First-principles data

- amorphous HfO2 with 6.7 OH per nm², trimethoxy(propyl)silane adsorbed, 1.19 nm² cell: r2SCAN+rVV10 (remark: not checked against measurements; one patch of a glass that a learned potential made) energy of molecular adsorption, with negative values meaning bound -1.54 eV
- a Ge dangling bond (backed by three Ge) near the interface of Al2O3 on Ge(001), 0.3 Å into the Ge from interface 1, the upper (001) face of Ge against Al2O3: r2SCAN (remark: one site in one model; shallow levels aren't counted; includes a wider rearrangement of the stack) equilibrium charge state for any Fermi level position in the Ge gap 1 e
- Si substituting for Al at the Σ3 (112)[1-10] symmetric tilt grain boundary in CsCl-type RuAl, substituting for Al 1.4 Å from the boundary plane, one solute atom per 0.87 nm²: r2SCAN (remark: not checked against measurements; the host has moments that may be an artifact) solute binding energy relative to a substitutional site in bulk RuAl, negative if bound 0.14 eV
- single Al-for-Ti substitution 4.5 Å deep in the Si-terminated C49-TiSi2(021) slab, axes a < c < b: rev-vdW-DF2 (remark: the real surface would probably be partly covered by its own adatoms; metastable, as a structure with a displaced host atom lies lower) h_Al above the clean-surface top atomic plane -4.31 Å, off-centre displacement of the aluminum atom 0.17 Å, shortest Al–Si distance 2.55 Å, Bader charge on Al 1.72 e, maximum host-atom displacement Δr_max 0.17 Å
- hydrogenated amorphous silicon carbonitride (a-SiCN:H, 21 at.% H, Si46N32C26H28 cell), one Xe atom, saddle-point configuration at one amorphous cell's bottleneck, nearest atom 2.21 Å from the bottleneck center in the gas-free matrix, minimum penetrant–matrix distance Xe–H 2.54 Å: r2SCAN+rVV10 (remark: the glass is a bond-switching model; bonds of the glass change; the gas only turns or shifts at the saddle) Bader charge on Xe 0.03 e, largest atomic displacement u_max (glass atoms only) 2.19 Å, energy cost of deforming the glass 3.52 eV, residual strain energy after gas removal 1.41 eV
- RhAl (Pm-3m), Al vacancy at the antiphase boundary on (110), with a shift of 1/2[1-11], after sliding sideways from the ideal structure: PBEsol on r2SCAN geometries (remark: not checked against measurements; the reference site may not be converged) segregation energy at the site closest to the fault plane (negative = bound) 1.156 eV, E_seg at the most stable site near the fault, negative for binding 0.475 eV
- the reaction CH3CHCHCH2* → CH2CHCHCH2* + H* on Ru(10-15): optB88-vdW//rev-vdW-DF2 (remark: not checked against measurements) reaction energy relative to isolated adsorbed species, without coadsorbate interactions -0.51 eV
- 56.4°[111] (-5 9 -4)/(-18 7 11) ATGB in fcc Cu: r2SCAN (remark: not checked against measurements; a lower structure may exist; sensitive to the k-points; may depend on the cell's size) γ_GB 0.85 J m-2
- amorphous SiOCN with 11% H (modelled as Si40O40N18C10H14), one CO molecule, at one cell's bottleneck, in a ring of 9 Si, 2 C, 4 N and 3 O atoms, centred 1.94 Å from the nearest atom of the undisturbed glass, closest contact C to H 2.32 Å: r2SCAN on r2SCAN+rVV10 geometries (remark: not checked against measurements; the glass is a bond-switching model; for the intact gas, which may also react with the glass) percolation barrier for permeation through the glass, measured from the free gas 1.26 eV, activation energy for diffusion, from the most stable site to the top of the easiest path through the glass 1.41 eV
- Ti segregated at the Σ5 (210)[001] symmetric tilt grain boundary in bcc Mo, solute coverage of one atom per 0.89 nm²: RPBE (remark: the same calculation in r2SCAN missed its lab check) min E_seg vs. substitutional solute in bulk Mo (E_seg < 0: segregation favored) 0.05 eV
- zinc-blende indium monophosphide, missing P atom (VP), N↑ − N↓ equivalent to 0 μB at q = +1 and 1 μB at q = 0: HSE06 (remark: one charge is never the lowest (negative U); such values missed their lab check) energy released on relaxing charge state +1 from the equilibrium geometry of charge state 0 to its own 0.35 eV, Huang–Rhys factor for lattice relaxation after the charge-state change 0 → +1, evaluated in charge state +1 40, effective mode energy in charge state +1, one-dimensional +1/0 configuration coordinate 8 meV, energy released on relaxing charge state 0 from the equilibrium geometry of charge state +1 to its own 0.44 eV, Huang–Rhys factor for lattice relaxation after the charge-state change +1 → 0, evaluated in charge state 0 45, effective mode energy in charge state 0, one-dimensional +1/0 configuration coordinate 9 meV
- Re3B (Cmcm, #63), at the r2SCAN equilibrium geometry, lattice constants ordered a < c < b: r2SCAN + SOC + Boltzmann transport with a constant mean free path (remark: the same calculation in r2SCAN missed its lab check; so anisotropic that a polycrystal's value can lie far from the mean) Hall carrier density at 295 K from the absolute value of the average Hall coefficient 7.25 ×10²² cm⁻³, Hall mobility per nm of mean free path at 295 K 0.833 cm²/Vs
- bare Ge(100), with buckled dimers (p(2×2)), C atom (bonded to 2 C and N) of intact adsorbed aniline, coverage 0.78 per nm²: HSE06 ΔSCF on r2SCAN+rVV10 geometries (remark: less sure, as electrons probably drifted into a level that the hole pulls down) C 1s binding energy (referenced to the vacuum level of the adsorbate-free surface, calibrated to one measured line) 291.23 eV
- C_Si in CoSi2(111) (Si termination, depth 1.5 Å): rev-vdW-DF2 (remark: this method missed its lab check on pure metals; the thin clean slab is slightly more stable with its upper planes slid; a whole plane shifted sideways, so it may depend on the slab's size; reference state: a whole plane shifted sideways, so it may depend on the slab's size) energy change on moving the impurity to this site from an equivalent site 6.1 Å below the surface -0.10 eV
- the gas-phase ligand exchange Ni(acac)2 + BH3 → NiH(acac) + BH2OC(CH3)(CHC(CH3)(O)), acac: acetylacetonate: ωB97X-D3(BJ) Ni-H bond length in the first product (bond formed by the reaction) 1.53 Å, Ni-H Mayer BO (bond formed, product 1) 0.98, Hirshfeld charge of Ni in the first product 0.32 e, d(B–O) of the new bond in the second product 1.53 Å, Mayer bond order (MBO) of the newly formed B–O bond in the second product 1.58, Hirshfeld charge at the B center of the second product 0.06 e
- the fcc Cu(111) / 14.9 O atoms per nm² / hcp Ru(0001) junction, listed from the bottom up, matched at 13:12 surface cells, strained by up to 1.4%, each crystal's close-packed rows turned from the last one's by 16°: LAK + Landauer transport (remark: the same calculation in r2SCAN missed its lab check on sharp joins of pure metals; an idealized interface) resistance-area product 3.77 fΩ m², mean electron reflectivity seen from the lower Cu 80.1 %, mean probability of electron backscattering into the upper Ru for incidence from that side 87.2 %, specific Landauer conductance (per unit area) 0.2216 ×10¹⁵ S/m²
- methylated a-SiO2 representing SiOCH, with surface densities of 2.8 nm⁻² for Si-CH3 and 1.4 nm⁻² for OH, butanethiol adsorbed, 1.45 nm² periodic slab model: transition-state theory on ωB97M-V//r2SCAN+rVV10 (remark: not checked against measurements; one patch of a glass that a learned potential made; the slab may have a lower form) Arrhenius activation energy of molecular desorption at 250 °C 0.65 eV, 150 °C rate constant for desorption as the intact molecule, as log10(k/s⁻¹) 9.1, 250 °C rate constant for desorption as the intact molecule, as log10(k/s⁻¹) 10.6, 350 °C rate constant for desorption as the intact molecule, as log10(k/s⁻¹) 11.6, 450 °C rate constant for desorption as the intact molecule, as log10(k/s⁻¹) 12.3
- titanium monosilicide (TiSi) (Pnma, #62), freestanding NW (wire axis ∥ [001], D = 0.82 nm), wire stoichiometry Ti9Si9, 18 atoms in the 1D unit cell: r2SCAN (remark: this method missed its lab check on elements' work functions; magnetic here, unlike the bulk, perhaps spuriously) electron work function 4.13 eV
- gaseous MoH2⁺, rearranged, cation of: molybdenum dihydride: ωB97M-V//ωB97X-D3(BJ) spin multiplicity of the ground state 6
- Co (0001), bare, reaction Ru(EtCp)2 → C14H17Ru* + H* (by C-H scission; Ru(EtCp)2 = bis(ethylcyclopentadienyl)ruthenium) at a full inhibitor layer of acetic acid (bound by AcOH → C2H3O2* + ½ H2; 6.8 per nm²), 10 Pa gas pressure, 1.47 nm² cell: transition-state theory on r2SCAN+rVV10 (remark: not checked against measurements; an unconfirmed saddle; assumes that the H is carried off; the inhibitors move aside, over an unknown barrier; with estimated vibrations) log10(r_net / s⁻¹) per site at 150 °C, competing reactions neglected -18.2, log10(r_net / s⁻¹) per site at 250 °C, competing reactions neglected -15.0, log10(r_net / s⁻¹) per site at 350 °C, competing reactions neglected -12.8
- a single Mo adatom on Ir(110): transition-state theory on r2SCAN+rVV10 with PBEsol's prefactor (remark: this method missed its lab check on barriers; the program warned about an electronic state; the slab's magnetism may be an artefact) surface-diffusion hop rate per path, second-lowest-barrier direction, 25 °C 1.3e-16 s⁻¹, surface-diffusion hop rate per path, second-lowest-barrier direction, 100 °C 5.9e-11 s⁻¹, surface-diffusion hop rate per path, second-lowest-barrier direction, 250 °C 0.00016 s⁻¹, surface-diffusion hop rate per path, second-lowest-barrier direction, 400 °C 0.59 s⁻¹
- a free-standing (101) film of 12 cation layers cut from polar orthorhombic (Pca21) ZrO2, polar axis c, 1×2 cell, with 1 × (O²⁻ added on the positive face and O²⁻ taken off on the negative face) per 74 Å² cell: PBEsol on r2SCAN+rVV10 geometries (remark: not checked against measurements; rough, as the bare film leaves this phase) energy of the modified slab minus that of the bare slab, per pair of charges added to the faces -1.045 eV
- phosphosilicate glass with one P to eight Si (modelled as Si32P4O74), reaction Si-O + H2 → Si-H + H-O of one molecule with one Si-O bond, at one 1.62 Å bond picked as typical, with the attacked Si bonded to 4 O, and the leaving O to 2 Si at an angle of 137° to the bond, with the molecule beside it, before it reacts: r2SCAN+rVV10 (remark: the glass is a bond-switching model) partial charge of the attacked silicon from Bader analysis 3.26 e, Bader charge q(O) of the leaving atom -1.63 e, Bader charge q of the attacking H from the incoming molecule -0.06 e, partial charge (Bader) on the transferred H 0.07 e
- SiHI3 adsorbed on Si-terminated tetragonal WSi2(112): RPBE//rev-vdW-DF2 (remark: the same calculation in rev-vdW-DF2 missed its lab check; a pose with a barely broken bond is lower; some starts fell apart, so it may be short-lived) chemisorption or physisorption energy (negative if bound) 0.29 eV, formation energy taking HI(g), SiH4(g) and H2(g) as reference states -1.52 eV
- appearance of H⁺ from gaseous TeHF under electron impact (co-products: TeF + 2 e⁻): r2SCAN-D4//ωB97X-D3(BJ) (remark: not checked against measurements) minimum energy thermochemically required for the reaction at 0 K 16.19 eV
- amorphous InGaZnO_x (In/Ga/Zn molar ratio 3/1/2), O atom (bonded to 3 In and 1 Zn; to 2 In and 1 Zn without the defect; 3.56 Å from the defect) at interstitial H (charge -1; as a hydroxyl; nearest metals Zn at 2.3 Å, In at 2.4 Å, In at 2.7 Å, In at 2.8 Å and In at 3.0 Å): r2SCAN (remark: such values missed their lab check; a learned potential made the glass; metals trap two of the electrons, and in HSE06 such forms are almost never as stable as charge +1; includes a lasting rearrangement of the glass; the sign means little, as η is near 1) ¹⁷O QCC (C_Q) 1.70 MHz, quadrupolar asymmetry 0.95
- LaGaBi2 (P6/mmm, #191): r2SCAN (remark: without dispersion, so weakly bound layers or chains may lie too far apart) lattice parameter a 13.711 Å, c-axis lattice parameter 4.383 Å [lab value: a = 13.548, c = 4.394 Å (295 K, diffraction)]
- CaIn (I4/mmm, #139), at the r2SCAN equilibrium geometry: LAK a-axis ρ₀λ figure of merit in the constant-mean-free-path approximation 38.2 ×10⁻¹⁶ Ω m², (ρ₀λ)_c, constant mean free path 10.9 ×10⁻¹⁶ Ω m², ρ·λ (constant-MFP model, with ρ taken as 3/Tr σ) 20.9 ×10⁻¹⁶ Ω m²
- fcc Cu(001) / fcc Ir(001) interface, layers listed bottom to top, 10:9 commensurate supercell, up to 1% strain, close-packed directions misaligned by 18° between successive crystals: r2SCAN (remark: an idealized interface) vertical distance between the facing atomic planes of Cu below and Ir above 1.86 Å, shortest Cu–Ir distance across the interface between the lower Cu and upper Ir slabs 2.51 Å
- InGaZnO4 (amorphous, quench rate = 270 K/ps), mean spectrum of 8 random O atoms, quenched structure 4, no defects, broadening of 1 eV, energy axis shifted so the ZnO peak matches experiment: LAK with a full core hole on r2SCAN geometries (remark: not checked against measurements; a learned potential made the glass) σ_peak (O K-edge absorption, 1st of 2 peaks) 0.91 Mb, absolute height of the 2nd of 2 peaks in the oxygen K-edge absorption spectrum 0.70 Mb
- layered hexagonal (held flat) GaN with Zn on 25% of the cation sites and Nb on 12.5% of the cation sites, stress-free, one quasi-random Ga30Zn12Nb6N48 cell: LDA (remark: not checked against measurements) lattice parameter a 3.327 Å, c-axis lattice parameter 4.667 Å
- (001)-stacked superlattice of perovskite-structured SrTiO3 and CaTiO3, period of 1 + 1 cation planes, relaxed to zero stress: HSE06 on r2SCAN+rVV10 geometries (remark: not checked against measurements) relative energy ΔE referenced to 0.5 perovskite SrTiO3 and 0.5 perovskite CaTiO3 60.1 meV per formula unit